Computed values

Compound, Space group, Case, experiment, Theory, Remark, Highest zone-center phonon [cm⁻¹]
trigonal Al3NiRhCo, "P3m1, no. 156", -, -, SevenNet-0 (machine-learned potential), without LO-TO splitting, 279
rhombohedral GaZn4HgOs2, "R-3m, no. 166", -, -, PET-OMAD-S (machine-learned potential), without LO-TO splitting, 203
hexagonal BN, "P-6m2, no. 187", -, "BN (hexagonal, AA' stacking, P63/mmc): highest zone-centre phonon 1366 cm⁻¹ (Raman spectroscopy)", vdW-DF, without LO-TO splitting, 1352
C, Fd-3m, +2.4% biaxial strain in the (001) plane, "unstrained C (diamond, Fd-3m): highest zone-centre phonon 1332 cm⁻¹ (single crystal, Raman)", LCBOP (force field), without LO-TO splitting, 1163
trigonal ordered Ga0.5Al0.5N, "P3m1, no. 156", -, -, PET-OMat-S (machine-learned potential), without LO-TO splitting, 687
orthorhombic TiHfPb2O6, "Pmm2, no. 25", ε_biax = -1.6% in the (001) plane, -, PBE, without LO-TO splitting, 726
orthorhombic ordered Hf0.5Zr0.5O2, "Cmmm, no. 65", shear strain of +6.75% between the [100] and [010] directions, -, SevenNet-l3i5+D3(BJ) (machine-learned potential), without LO-TO splitting, 772
Zn2Hg4S3Te3, P3m1, -, -, Stillinger-Weber (force field), without LO-TO splitting, 431
tetragonal TiZrCa2O6, "P4/mmm, no. 123", -, -, PBEsol, without LO-TO splitting, 858
orthorhombic GaInPAs, "Pmm2, no. 25", ε_biax = -1.5% in the (001) plane, -, LDA, without LO-TO splitting, 338
CaSnO3, Pm-3m, on the lattice of CaTiO3, -, rigid-ion Morse (force field), without LO-TO splitting, 980
zinc-blende BeSe, "F-43m, no. 216", shear strain of +1.5% between the [110] and [001] directions, "BeSe (F-43m): highest zone-centre phonon 501 cm⁻¹ (film, Raman scattering)", PBEsol, without LO-TO splitting, 514
rhombohedral Sn2AuCoZr2, "R3m, no. 160", -, -, MACE-MPA-0 (machine-learned potential), without LO-TO splitting, 231
Cd4ZnTe5, Imm2, -, -, PET-MAD-S 1.6 (machine-learned potential), without LO-TO splitting, 173
rhombohedral ZnNiSe2, "R-3m, no. 166", "(0001) biaxial strain, ε∥ = -2.4%, ε⊥ = 0", -, PBE, without LO-TO splitting, 214
ZrNbN2, P-6m2, +3% uniaxial strain along [11-20], -, PBE, without LO-TO splitting, 620
cuprite Cu2O, -, -, "highest zone-centre phonon 79 meV, or 637 cm⁻¹ (Γ4- (Γ15-) mode)", PBE+D3, without LO-TO splitting, 628
cubic ordered Nb0.5Ta0.5, "Pm-3m, no. 221", -, -, PBEsol, without LO-TO splitting, 198
YGa2Al3N6, Cm, -, -, MACE-MPA-0 (machine-learned potential), without LO-TO splitting, 776
Pd5Co3Ni2, Cmmm, -, -, EAM (force field), without LO-TO splitting, 257
B2 MoTa, -, shear strain of +5.4% between the [001] and [110] directions, -, PBE, without LO-TO splitting, 228
orthorhombic ordered Ge0.5Si0.5O2, "Cmmm, no. 65", -1% strain applied along the [100] axis, -, PBEsol, without LO-TO splitting, 882
orthorhombic HfSi, "Cmmm, no. 65", -, -, r2SCAN, without LO-TO splitting, 320
tetragonal Ga2InAs2Sb, "I-4m2, no. 119", shear strain of +2.4% between the [110] and [001] directions, -, PET-OMat-S (machine-learned potential), without LO-TO splitting, 226